Calculated properties

[HSE06] Zn3FeSc4 (P4/mmm), (110)-oriented surface, 11.3 Å slab (remark: doubtful): work function = 3.83 eV
[HSEsol] CsMgTlTe2 (C2/m), (010) surface, 9.4 Å film: computed smallest direct gap = 2.485 eV
[PBEsol] IrNiSr3O6 (R-3c) (remark: doubtful: the moment doesn't fit the electron count, so bands are partly filled on this k-mesh): density of states within about 0.4 eV of the Fermi level = 0.585 states/eV per atom, spin polarisation near the Fermi level = -4.02 %, largest spin moment on one atom = 1.298 μB [measured: ordered moment = 1.5 μB (rhombohedral chain structure (K4CdCl6-type), for Ni, 2 K, neutron powder diffraction)]
[HSE06] W4B3, slab model of the (010) surface, approximately 8 Å thick, with Cr on the outermost W sites: density of states within about 0.2 eV of the Fermi level = 0.276 states/eV per atom, spin polarisation near the Fermi level = 14.76 %, largest spin moment on one atom = 2.904 μB
[HSE06] Sc2Sr2BaO6 (I4/mmm), (101)-oriented surface, 4.0 Å slab: ionization potential = 5.36 eV
[HSE06] ZnSeF (C2), (100)-oriented surface, 10.2 Å slab: electron affinity = 4.00 eV
[GW (G0W0 from HSE06)] Ge5Si3 (Pm), neutral Si_Ge (site 5 of 5), cell size N_atoms = 32: computed widest gap near the Fermi level = 0.843 eV, computed gap between filled and empty levels = 0.843 eV
[MACE-MPA-0 (machine-learned potential)] AlIn7N8 (P3m1), neutral Va_N (site 1 of 8), relative to the pure elements, supercell of 48 atoms: formation energy = 1.10 eV
[PBEsol] InAl3P2As2 (R3m), (11-20) surface, 10.0 Å film: surface energy = 0.79 J/m2
[PET-OMat-S (machine-learned potential)] RuTi3 (Fm-3m): volume = 15.6 Å³/atom
[r2SCAN] YFBr2, neutral Br vacancy in a sheet, 36-atom cell: net spin moment of the cell = 1 μB, largest spin moment on one atom = 0.174 μB
[r²SCAN+rVV10] TcAg2Br6 (R-3), 2D sheet, 2 monolayers: cleavage energy = 0.29 J/m2
[HSE06] W5Ta4 (P-3m1): computed band gap = 0.00 eV
[r2SCAN] AuPt (P4/nmm), neutral Va_Pt, cell size N_atoms = 36: mean outward shift of the defect site's first shell of neighbours = -0.056 Å, largest shift of a host atom = 0.094 Å
[HSE06] Mo3Ge2Si4 (I4/mmm) (remark: doubtful: it includes the strain energy of another functional's geometry): formation energy = -0.41 eV/atom
[r2SCAN] PdLuAs (P31m), Ni_Pd, 1 out of 9: computed gap between filled and empty levels = 0.000 eV
[HSE06+D3(BJ)] cinnabar-type mercuric selenide: computed widest gap near the Fermi level = 1.536 eV, computed gap between filled and empty levels = 1.536 eV [measured: HgSe (F-43m): band gap = 0.0 eV (zero-gap material)]
[r2SCAN] CuMgBaAs2 (I-4m2): lattice constant a = 4.215 Å, lattice constant c = 12.98 Å
[r²SCAN+SOC] CaLa4N4 (I4/m), (100) surface, 8.2 Å film: work function = 1.94 eV
[PBEsol] Cs2SnF6 (cesium hexafluorostannate) (Fm-3m), K_Cs, 25% K-doped: mean distance from the doped site to its 12 nearest neighbours = 3.296 Å, change in volume per atom = 8.856 %
[PET-OMAD-S (machine-learned potential)] PtSbSe (P3m1), As_Sb, 1 out of 9: substitution energy = 0.29 eV
[PBEsol] Al6Fe5 (C2/m): lattice constant a = 7.091 Å, lattice constant b = 11.80 Å, lattice constant c = 3.977 Å
[r2SCAN] ScAuSnS2Se (Cmcm), As substituting for Se, 1 in 6 (remark: doubtful): net spin moment of the cell = 0.250 μB, largest spin moment on one atom = 0.053 μB
[PBEsol] CuCo5Ti4 (P4/mmm): formation energy = -0.33 eV/atom